Calculated properties

PbSi6C7 (space group R3m), -1% (0001) biaxial strain | DFT-PBEsol | out-of-plane strain normal to (0001): 0.257 %
magnesium metagermanate (space group R32), +1.6% (11-20) biaxial strain | MACE-MPA-0 (machine-learned potential) | average volume per atom: 10 Å^3/atom [expt.: unstrained MgGeO3 (C2/c): volume = 10.88 Å³/atom (293 K, diffraction)]
CaFeZn (space group Pmc21) | DFT-PBE | average volume per atom: 21 Å^3/atom
HfZrN2Br2, sheet, +6% uniaxial strain in its plane, at right angles to a shortest lattice vector | DFT (r2SCAN) (remark: doubtful) | electron affinity: 4.5 eV
calcium stannate (space group Pm-3m), lattice fixed to that of CaTiO3 | PET-OMAD-S (machine-learned potential) (remark: without LO-TO splitting) | highest phonon wavenumber at q = 0 (without LO–TO splitting): 964 cm-1
K5NaSe3 (space group P-62m) | DFT (LDA) | average volume per atom: 33 Å^3/atom
SbTe4 (space group P4/mcc), +2.4% (001) biaxial strain, out-of-plane dimension fixed | DFT-PBEsol | average in-plane stress (tensile positive): 2.585 GPa
Sn3GeO8 (space group C2/m), +3% biaxial strain in the (001) plane | DFT-PBEsol | average volume per atom: 12 Å^3/atom